{"formula": "HfZrN2", "sg": "Pmmn", "xc": "r2SCAN meta-GGA", "lattice constant a [Å]": 3.210, "lattice constant b [Å]": 4.549, "lattice constant c [Å]": 6.457, "density [g/cm³]": 10.49, "mean distance to the nearest neighbour [Å]": 2.241, "shortest distance between two atoms [Å]": 2.220}
{"formula": "Mo5NbTi", "sg": "Fmm2, No. 42", "case": "Mo-site Cr (Cr(Mo)) (site 4 of 5), 20% Cr doping", "xc": "r2SCAN meta-GGA", "lattice constant a [Å]": 3.138, "lattice constant b [Å]": 4.488, "lattice constant c [Å]": 30.80, "mean distance from the doped site to its 8 nearest neighbours [Å]": 2.639, "change in volume per atom [%]": -3.521}
{"formula": "YScIn2N4", "sg": "I4/mmm", "xc": "r2SCAN meta-GGA", "lattice constant a [Å]": 4.695, "lattice constant c [Å]": 9.355}
{"formula": "AlYGe", "sg": "I4/mmm, No. 139", "case": "Y-site La (La(Y)), 1 out of 10", "xc": "r2SCAN meta-GGA", "lattice constant a [Å]": 4.138, "lattice constant c [Å]": 14.45, "mean distance from the doped site to its 9 nearest neighbours [Å]": 3.080, "change in volume per atom [%]": 1.589}
{"formula": "Sn2Pd9Pt", "sg": "P4/mmm, No. 123", "xc": "r2SCAN meta-GGA", "lattice constant a [Å]": 4.001, "lattice constant c [Å]": 11.74}
{"formula": "BiTl2AsTe4", "sg": "P2/m, No. 10", "case": "As-site Sn (Sn(As)), 1 out of 4", "xc": "r2SCAN meta-GGA", "lattice constant a [Å]": 7.683, "lattice constant b [Å]": 4.431, "lattice constant c [Å]": 8.318, "mean distance from the doped site to its 6 nearest neighbours [Å]": 3.128, "change in volume per atom [%]": 0.625}
{"formula": "SbAsO3", "case": "two-dimensional crystal", "xc": "HSE06 hybrid DFT", "lattice constant a [Å]": 4.663, "lattice constant b [Å]": 7.025, "height between the outermost atoms [Å]": 4.082}
{"formula": "InPt9Ta2", "sg": "P4/mmm, No. 123", "case": "Ta-site Zr (Zr(Ta)), 1 out of 4", "xc": "r2SCAN meta-GGA", "lattice constant a [Å]": 3.994, "lattice constant c [Å]": 11.99, "mean distance from the doped site to its 12 nearest neighbours [Å]": 2.824, "change in volume per atom [%]": 0.586}
{"formula": "Mn3Co", "sg": "P4/mmm", "xc": "GGA-PBEsol", "remark": "doubtful", "lattice constant a [Å]": 2.788, "lattice constant c [Å]": 5.668, "density [g/cm³]": 8.435, "mean distance to the nearest neighbour [Å]": 2.427, "shortest distance between two atoms [Å]": 2.426}
{"formula": "ordered GeS0.125Se0.75Te0.125", "sg": "P1, No. 1", "case": "Ge-site Bi (Bi(Ge)) (site 4 of 8), 1 out of 24", "xc": "GGA-PBEsol", "lattice constant a [Å]": 3.977, "lattice constant b [Å]": 7.015, "lattice constant c [Å]": 13.55, "mean distance from the doped site to its 6 nearest neighbours [Å]": 2.973, "change in volume per atom [%]": 1.353}
{"formula": "AlIn5P6", "sg": "Pmm2, No. 25", "xc": "r2SCAN meta-GGA", "lattice constant a [Å]": 4.121, "lattice constant b [Å]": 12.38, "lattice constant c [Å]": 5.822}
{"formula": "SnW2S4Se2", "sg": "P1, No. 1", "case": "S-site Cl (Cl(S)) (site 4 of 4), 1 out of 16", "xc": "r²SCAN+rVV10", "lattice constant a [Å]": 3.338, "lattice constant b [Å]": 6.544, "lattice constant c [Å]": 9.182, "change in volume per atom [%]": 1.686}
{"formula": "Y2SbTe", "sg": "P4/mmm, No. 123", "case": "Sb-site Bi (Bi(Sb)), 1 out of 8", "xc": "r2SCAN meta-GGA", "lattice constant a [Å]": 4.379, "lattice constant c [Å]": 6.189, "mean distance from the doped site to its 6 nearest neighbours [Å]": 3.133, "change in volume per atom [%]": 0.388}
{"formula": "ZrInTe", "sg": "I4/mmm", "xc": "r2SCAN meta-GGA", "lattice constant a [Å]": 4.053, "lattice constant c [Å]": 17.68, "density [g/cm³]": 7.631, "mean distance to the nearest neighbour [Å]": 2.980, "shortest distance between two atoms [Å]": 2.866}
{"formula": "Al3GaIn2Sb6", "sg": "P1, No. 1", "case": "Al-site Ge (Ge(Al)) (site 1 of 2), 1 out of 9", "xc": "r2SCAN meta-GGA", "lattice constant a [Å]": 6.313, "lattice constant b [Å]": 7.724, "lattice constant c [Å]": 8.907, "change in volume per atom [%]": 0.964}
{"formula": "Cr4GeC2As", "sg": "P-6m2, No. 187", "case": "C-site P (P(C)), 1 out of 8", "xc": "GGA-PBEsol", "remark": "doubtful", "lattice constant a [Å]": 3.010, "lattice constant c [Å]": 11.48, "mean distance from the doped site to its 6 nearest neighbours [Å]": 2.207, "change in volume per atom [%]": 3.583}
{"formula": "CN", "sg": "Pnnm", "case": "Co substituting for C, 1 in 16", "xc": "HSE06 hybrid DFT", "lattice constant a [Å]": 3.978, "lattice constant b [Å]": 5.385, "lattice constant c [Å]": 2.382, "mean distance from the doped site to its 4 nearest neighbours [Å]": 1.768, "change in volume per atom [%]": 5.106}
{"formula": "PdYAs2", "sg": "C2/m, No. 12", "case": "Pd-site Ni (Ni(Pd)), 1 out of 8", "xc": "r2SCAN meta-GGA", "remark": "doubtful: the cells may differ in a second way, such as a distortion that only some of them made, so their differences needn't come from the stated change", "lattice constant a [Å]": 5.754, "lattice constant b [Å]": 5.758, "lattice constant c [Å]": 9.921, "mean distance from the doped site to its 8 nearest neighbours [Å]": 2.637, "change in volume per atom [%]": -0.269}
{"formula": "Ga2NP", "sg": "R3m, No. 160", "case": "Ga-site Si (Si(Ga)) (next to 4 N), 1 out of 16", "xc": "r2SCAN meta-GGA", "lattice constant a [Å]": 3.545, "lattice constant c [Å]": 34.52, "mean distance from the doped site to its 4 nearest neighbours [Å]": 1.845, "change in volume per atom [%]": 0.280}
{"formula": "GaZn2LaGe", "sg": "Cmme, No. 67", "case": "Ge-site Sb (Sb(Ge)), 1 out of 6", "xc": "r2SCAN meta-GGA", "lattice constant a [Å]": 6.150, "lattice constant b [Å]": 6.155, "lattice constant c [Å]": 10.51, "mean distance from the doped site to its 5 nearest neighbours [Å]": 2.743, "change in volume per atom [%]": 2.149}
{"formula": "D03 Fe3Ga", "sg": "Fm-3m", "case": "V substituting for Fe (next to 4 Fe and 4 Ga), 1 in 24", "xc": "GGA-PBEsol", "remark": "doubtful", "lattice constant a [Å]": 5.676, "mean distance from the doped site to its 8 nearest neighbours [Å]": 2.491, "change in volume per atom [%]": 0.514}
{"formula": "CsBe2I5", "sg": "C2", "case": "Te substituting for I (site 1 of 3), 1 in 20", "xc": "HSE06 hybrid DFT", "lattice constant a [Å]": 12.18, "lattice constant b [Å]": 6.270, "lattice constant c [Å]": 8.535, "mean distance from the doped site to its 2 nearest neighbours [Å]": 2.415, "change in volume per atom [%]": 0.603}
{"formula": "andalusite (Al2SiO5)", "case": "O-site C (C(O)) (site 4 of 4), 1 out of 20", "xc": "HSE06 hybrid DFT", "lattice constant a [Å]": 7.852, "lattice constant b [Å]": 7.916, "lattice constant c [Å]": 5.602, "mean distance from the doped site to its 2 nearest neighbours [Å]": 1.880, "change in volume per atom [%]": 1.894}
{"formula": "Ti3NbO8", "sg": "Pmm2, No. 25", "case": "O-site N (N(O)) (site 2 of 6), 1 out of 16", "xc": "r2SCAN meta-GGA", "lattice constant a [Å]": 3.836, "lattice constant b [Å]": 6.059, "lattice constant c [Å]": 8.998, "mean distance from the doped site to its 2 nearest neighbours [Å]": 1.775, "change in volume per atom [%]": 0.084}
{"formula": "RuAl2", "sg": "Fddd", "xc": "r2SCAN meta-GGA", "lattice constant a [Å]": 4.707, "lattice constant b [Å]": 7.979, "lattice constant c [Å]": 8.783, "density [g/cm³]": 6.244, "mean distance to the nearest neighbour [Å]": 2.570, "shortest distance between two atoms [Å]": 2.570, "measured": "a = 8.011, b = 4.716, c = 8.788 Å (orthorhombic TiSi2 type, ceramic, powder XRD, on the paper's own axes), density 6.206 g/cm³ (X-ray)"}
{"formula": "HfSnSi2O7", "sg": "C2, No. 5", "case": "Si-site Ge (Ge(Si)), 25% Ge doping", "xc": "HSE06 hybrid DFT", "remark": "doubtful: the cells may differ in a second way, such as a distortion that only some of them made, so their differences needn't come from the stated change", "lattice constant a [Å]": 7.103, "lattice constant b [Å]": 8.714, "lattice constant c [Å]": 4.711, "change in volume per atom [%]": 2.289}
{"formula": "IrZrScMg", "sg": "F-43m, No. 216", "case": "Sc-site Ti (Ti(Sc)), 12.5% Ti doping", "xc": "r2SCAN meta-GGA", "lattice constant a [Å]": 6.681, "mean distance from the doped site to its 8 nearest neighbours [Å]": 2.816, "change in volume per atom [%]": -0.814}
{"formula": "La4Ni3O8", "sg": "I4/mmm", "case": "Cl substituting for Ni (site 2 of 2), 1 in 6", "xc": "r2SCAN meta-GGA", "lattice constant a [Å]": 4.000, "lattice constant c [Å]": 26.41, "mean distance from the doped site to its 4 nearest neighbours [Å]": 2.589, "change in volume per atom [%]": 3.333}
{"formula": "BaB2PbO6", "sg": "R-3, No. 148", "case": "O-site S (S(O)), 1 out of 24", "xc": "HSE06 hybrid DFT", "lattice constant a [Å]": 5.132, "lattice constant c [Å]": 18.33, "mean distance from the doped site to its nearest neighbour [Å]": 1.857, "change in volume per atom [%]": 2.228}
{"formula": "CoRh2ScC", "sg": "P4/mmm, No. 123", "case": "Co-site Ni (Ni(Co)), 1 out of 6", "xc": "GGA-PBEsol", "lattice constant a [Å]": 4.061, "lattice constant c [Å]": 3.762, "mean distance from the doped site to its 2 nearest neighbours [Å]": 1.905, "change in volume per atom [%]": 0.239}
{"formula": "chalcopyrite CuGaS2", "sg": "I-42d", "case": "C substituting for Ga, 10% C", "xc": "r2SCAN meta-GGA", "lattice constant a [Å]": 5.281, "lattice constant c [Å]": 10.42, "change in volume per atom [%]": -2.224}
{"formula": "Sb2Se2Te", "sg": "R-3m", "case": "Ge substituting for Te, 1 in 7", "xc": "r²SCAN+D3(BJ)", "lattice constant a [Å]": 4.077, "lattice constant c [Å]": 29.37, "mean distance from the doped site to its 6 nearest neighbours [Å]": 2.878, "change in volume per atom [%]": -2.035}